AgCu2AsTe4 in I-42m by HISS -> atomic volume 28 Å³ per atom
alpha-quartz SiO2 in P3221 by LDA -> atomic volume 12 Å³ per atom; vs experimental value: volume = 12.58 Å³/atom (diffraction)
CaHfNi2 in P4/mmm, no. 123 by HSE06 -> atomic volume 18 Å³ per atom
Nb2RuNi in P4/mmm by PET-OMat-S (machine-learned potential) -> atomic volume 15 Å³ per atom
AsS2 in C2/m, no. 12 by HSE06+D3(BJ) -> atomic volume 19 Å³ per atom
HfZrSnS6 in Cm, +2% biaxial strain in the (001) plane by vdW-DF3-opt1 -> atomic volume 23 Å³ per atom
Hf3Nb5Ru4 in I4/mmm, no. 139 by N12 -> atomic volume 17 Å³ per atom
Ta in Im-3m by r²SCAN -> atomic volume 18 Å³ per atom; vs experimental value: volume = 18.01 Å³/atom (diffraction)